Computed values

Experimentally, AlBr3 (P21/c) has a volume of 33.86 Å³/atom (diffraction). When AlBr3 (P21/c) is calculated with r2SCAN+D4, the cell volume per atom is 33.2 A^3/atom.

Experimentally, HfMn2 (P63/mmc) has a volume of 14.79 Å³/atom (diffraction). When C14 HfMn2 (P63/mmc) is calculated with DFT-PBEsol, the cell volume per atom is 13.5 A^3/atom.